First-principles data

Compound, Space group, Case, experiment, Method, Remark, Result
hexagonal-diamond Ge, P63/mmc, "(11-20) surface, 8.0 Å film, hydrogen-capped", -, r²SCAN, -, ionization energy 4.8 eV
Mg₃Sn, #65, -, -, PBE, -, volume 23 Å³/atom
TiVCo₂Si₂, #31, "(100) surface, t_film = 7.2 Å", -, LDA, doubtful: it includes the strain energy of another functional's geometry, surface energy 3.3 J/m2
CaSb2, P21/m, "(010) surface, 8.6 Å film", -, PBE, -, surface energy 0.5 J/m2
TiNbSi4, F222, "(110) surface, 6.2 Å film", -, PBEsol, -, mean distance to the nearest neighbour 2.440 Å; distance between the film's outermost nuclei 5.553 Å; shortest distance between two atoms 2.368 Å
Ga₃Al₃N₃As₂P, #157, "point defect Zn_{Ga} (3-fold site), 1 out of 9", -, PBEsol, -, density of states within about 0.4 eV of the Fermi level 0.140 states/eV per atom
Ta2B, Pbcn, -, Ta2B (I4/mcm): volume 13.56 Å³/atom (diffraction), PET-OMat-S (machine-learned potential), -, volume 15 Å³/atom
antifluorite potassium selenide, #225, "(111) surface, t_film = 17.2 Å", -, HSE06@PBE, -, calculated smallest direct gap 3.058 eV
γ-lithium aluminate, -, "(001) surface, t_film = 4.7 Å", -, PBE, -, mean distance to the nearest neighbour 1.742 Å; distance between the film's outermost nuclei 3.349 Å; shortest distance between two atoms 1.677 Å
Ti₂TaNbO₈, #21, -, -, MACE-MPA-0 (machine-learned potential), -, volume 12 Å³/atom
GaSe, P-6m2, "sheet, 3 layers", GaSe (P-6m2): ionisation energy 5.4 eV (ultraviolet photoemission in ultrahigh vacuum), r2SCAN+D3(BJ), -, ionization energy 5.5 eV
Hg₂SeTe, #26, -, -, PET-OMat-S (machine-learned potential), -, formation energy -0.2 eV/atom
Cd2HgSeTe2, Imm2, "(010) surface, 9.2 Å film", -, PBEsol+D3(BJ), doubtful: it includes the strain energy of another functional's geometry, surface energy 0.4 J/m2
WMo₃STe₇, #156, "neutral point defect V_{Mo} (site 3 of 3), supercell of 36 atoms", -, rev-vdW-DF2, -, mean outward shift of the defect site's first shell of neighbours -0.082 Å; largest shift of a host atom 0.103 Å
PdPt₃Ge₄, #6, -, -, SevenNet-l3i5 (machine-learned potential), -, formation energy -0.5 eV/atom
cubic zinc telluride, -, -, band gap 2.3 eV (zincblende), PBE0, -, calculated band gap 2.7 eV
InGaAlAs₃, #156, "point defect Si_{Al}, 25% Si doping", -, r2SCANh, -, calculated gap between filled and empty levels 0.000 eV
Hg2PI, R3m, -, -, vdW-DF-cx, doubtful, density of states within about 0.2 eV of the Fermi level 0.035 states/eV per atom
VNbC₂, #123, "(110) surface, t_film = 6.5 Å", -, PBE, -, work function 3.8 eV
2H-silicon carbide, #186, "(10-10) surface, H-terminated 10.7 Å slab", "bulk SiC (3C, F-43m): smallest direct gap 6.0 eV (298 K)", PBE, -, calculated smallest direct gap 3.068 eV
FePtNi, #156, "(11-20) surface, t_film = 6.7 Å", -, PBE, -, mean distance to the nearest neighbour 2.464 Å; distance between the film's outermost nuclei 5.366 Å; shortest distance between two atoms 2.378 Å
Ni₂Al₅, #139, -, -, r²SCAN, doubtful: it includes the strain energy of another functional's geometry, formation energy -0.4 eV/atom
GaAl₆P₅As₂, #160, -, -, HSE06, -, calculated widest gap near the Fermi level 1.977 eV; calculated gap between filled and empty levels 1.977 eV
Zr₂Ti₂VN₅, #44, "(010) surface, t_film = 4.4 Å", -, r²SCAN, -, calculated band gap 0.0 eV